DFT-PBEsol run on Mg4IrPdGe2 (P-6m2) finished: electron-phonon resistivity at 300 K = 10.7 μΩ-cm
DFT-r2SCAN run on ordered Sn0.5Ge0.5 (I2_12_12_1) (remark: metallic, and in good metals electrons carry most of the heat; the lattice part leaves out scattering by electrons, so may be too high) finished: lowest optical-branch frequency at the BZ center (negative for an imaginary mode) = 54.43 1/cm, orientation-averaged phonon thermal conductivity at 300 K = 16.23 W/(m K), directionally averaged lattice thermal conductivity at 300 K without isotope scattering = 17.10 W/(m K)
ωB97X run on Li2TeIBr5 (Cm), +2% strain applied along the [100] axis finished: theoretical bandgap = 6.64 eV
PBE0 run on ordered Hf0.5Zr0.5O2 (Cmmm), +1.5% biaxial strain in (100), no Poisson relaxation finished: theoretical bandgap = 5.94 eV
HISS run on orthorhombic PtSi (Pnma), +3% biaxial strain in the (100) plane finished: lowest optical-branch frequency at the BZ center (negative for an imaginary mode) = -34.86 1/cm
DFT-PBEsol run on ordered YTe0.5Se0.5 (P4mm) finished: phonon-limited in-plane resistivity ρab at 300 K = 29.32 μΩ-cm, phonon-limited resistivity along the c axis at 300 K = 76.60 μΩ-cm, electron-phonon coupling constant λ = 0.554, 300 K electron mean free path = 4.919 nm
DFT-PBEsol run on LaScO3 (P2_1/m) finished: K0 = 103 GPa
DFT (LDA) run on rock salt NaBr finished: atomic volume = 24.3 Å³ per atom; vs experiment: volume = 26.65 Å³/atom (305 K, diffraction)
r2SCAN+D3(BJ)-ATM run on LuCuO2 (P6_3/mmc) finished: static dielectric constant ε0 = 10.4
rVV10 run on Ca3BiBrCl2 (P4/mmm) finished: Debye temperature (elastic) = 248.6 K
DFT-PBEsol run on YTlSe2 (P6_3/mmc), (0001)-plane biaxial strain: -2% finished: lowest optical-branch frequency at the BZ center (negative for an imaginary mode) = 36.50 1/cm, direction-averaged optical dielectric constant = 8.952, long-wavelength refractive index n∞ averaged over polarisation directions = 2.992, linear birefringence (e-ray index minus o-ray index) = 0.208
vdW-DF3-opt2 run on NaZnSeH (R-3m) finished: reciprocal of the direction-averaged inverse hole effective mass = 0.581 m₀
HISS run on V3S5Se (P3m1) finished: maximum site-projected spin moment = 1.262 Bohr magnetons
DFT (LDA) run on Cu2CdSiSe2Te2 (C2) finished: lowest optical-branch frequency at the BZ center (negative for an imaginary mode) = 46.70 1/cm
PBEsol+SOC run on ordered LaSe0.75S0.25 (Pm-3m), keeping the Y4Se3S lattice finished: theoretical bandgap = 0.00 eV
DFT (LDA) run on NaN3 (R-3m) finished: theoretical bandgap = 3.84 eV
DSH run on ordered In0.25Al0.75P0.5Sb0.5 (Cm), +2.25% [010]/[001] shear strain finished: theoretical smallest direct gap = 1.369 eV
MACE-MPA-0 (machine-learned potential) run on Mg6NiPtPd4 (I4/mmm) (remark: doubtful: it relaxed to a cell whose proportions differ from the given one's by over 8%; without LO-TO splitting) finished: maximum zone-center phonon frequency (no LO-TO splitting) = 284 1/cm
DFT-HSE06 run on Ra2LaSbO6 (R-3) finished: theoretical bandgap = 5.60 eV
DFT (LDA) run on ordered Sr0.5Ca0.5F2 (I4_1/amd) finished: atomic volume = 13.8 Å³ per atom
DFT-PBEsol run on BaEu4Sc (P4/mmm) finished: atomic volume = 37.6 Å³ per atom
DFT-HSE06 run on Pb2Si (I-4m2) finished: atomic volume = 33.5 Å³ per atom
WC run on AgAlGeSe2S2 (C2) finished: E_form = -0.52 eV per atom
OFR2 run on ZrN (P-62m) finished: near-Fermi-level density of states (DOS, window half-width ≈ 0.2 eV) = 0.679 states/eV per atom
DFT-HSE06 run on HfTiGe4 (Amm2), +2.4% biaxial strain in the (001) plane finished: near-Fermi-level density of states (DOS, window half-width ≈ 0.2 eV) = 0.252 states/eV per atom, strain energy = 14.64 meV per atom, average in-plane stress (σxx + σyy)/2 (tensile > 0) = 5.589 GPa
MS1 run on CaRuPtSi2 (I-4m2) finished: E_form = -0.82 eV per atom
DFT-PBEsol run on TaIrAu (Imm2) (remark: without LO-TO splitting) finished: maximum zone-center phonon frequency (no LO-TO splitting) = 176 1/cm
DFT-r2SCAN run on L12 PtPd3 finished: electron-phonon coupling constant λ = 0.451, 300 K electron mean free path = 6.388 nm
DFT-PBEsol run on Pb4SnSTe4 (R3m) finished: volumetric mass density = 7.910 g/cm3, mean distance to the closest neighbouring atom = 3.120 Å, cell length a = 4.457 Å, unit-cell parameter c = 54.54 Å, ⟨d⟩ from the Sn site to its 6 NNs = 3.141 Å
DFT-PBEsol run on Zn2LaCu (F-43m) finished: near-Fermi-level density of states (DOS, window half-width ≈ 0.2 eV) = 0.405 states/eV per atom, mean carrier speed at the Fermi energy = 4.863 10⁵ m/s, C11 = 108.9 GPa, C12 = 59.18 GPa, C44 = -8.01 GPa
DFT-r2SCAN run on δ-AuSn (P63/mmc) finished: near-Fermi-level density of states (DOS, window half-width ≈ 0.2 eV) = 0.310 states/eV per atom, mean carrier speed at the Fermi energy = 11.87 10⁵ m/s, isotropically averaged Drude plasma energy = 7.477 eV, Drude plasma frequency for light polarized in the basal plane = 7.684 eV, c-axis unscreened plasma energy = 7.044 eV, orientation-averaged ρλ product = 11.00 10⁻¹⁶ Ω m²
DFT (LDA) run on CdZn2Se3 (Imm2) finished: atomic volume = 23.6 Å³ per atom